Task: estimate the SevenNet-0 (machine-learned potential) result for tetragonal Ca2TiTaO6 (space group P4/mmm) (remark: without LO-TO splitting).
Answer: ω_max(Γ) 633 cm-1

Task: estimate the PBEsol result for cubic CsLiTa2O6 (space group Fm-3m) (remark: without LO-TO splitting).
Answer: ω_max(Γ) 876 cm-1

Q: What does PBE give for a two-dimensional structure of WMoS4 (both in-plane lattice constants changed by +2%) (remark: without LO-TO splitting)?
A: The ω_max(Γ) is 436 cm-1.

Task: estimate the PET-MAD-S 1.6+D3(BJ) (machine-learned potential) result for Ga8As7P (space group P3m1) (-0.8% biaxial strain in the (0001) plane) (remark: without LO-TO splitting).
Answer: ω_max(Γ) 364 cm-1

Q: What does PBEsol give for Si3Ge2Sn (space group P3m1) (-0.5% biaxial strain in the (0001) plane) (remark: without LO-TO splitting)?
A: The ω_max(Γ) is 465 cm-1.

Q: What does MACE-MPA-0 (machine-learned potential) give for PtCoNiSi6 (space group Imm2) (remark: without LO-TO splitting)?
A: The ω_max(Γ) is 362 cm-1.

Task: estimate the PBE result for trigonal SiC (space group P3m1) (biaxial ε∥ = -1.5%, (0001) plane) (remark: without LO-TO splitting).
Answer: ω_max(Γ) 924 cm-1
When unstrained SiC (3C (zinc blende), F-43m) is measured, the highest zone-centre phonon is 797.5 cm⁻¹ (292 K, FTIR reflectance).

Q: What does PBE give for rhombohedral LiAgF2 (space group R-3m) (remark: without LO-TO splitting)?
A: The ω_max(Γ) is 458 cm-1.

Q: What does PBE give for GeSiC2 (space group P-4m2) (remark: without LO-TO splitting)?
A: The ω_max(Γ) is 762 cm-1.

Q: What does MACE-MPA-0 (machine-learned potential) give for a two-dimensional structure of Sn2GeMgO4 (remark: without LO-TO splitting)?
A: The ω_max(Γ) is 554 cm-1.

Q: What does PBE give for cubic CaSO4 (space group F-43m) ([001] axis strained uniaxially by -0.5%) (remark: doubtful: differences from other cells or methods may come from unequal k-meshes, smearings or other settings; without LO-TO splitting)?
A: The ω_max(Γ) is 1071 cm-1.
In experiments on unstrained CaSO4 (Cmcm), the highest zone-centre phonon is 1160 cm⁻¹ (Raman).

Q: What does PET-OMat-S+D3(BJ) (machine-learned potential) give for Ba2ZrSnO6 (space group P4/mmm) (+1% biaxial strain in the (001) plane) (remark: without LO-TO splitting)?
A: The ω_max(Γ) is 704 cm-1.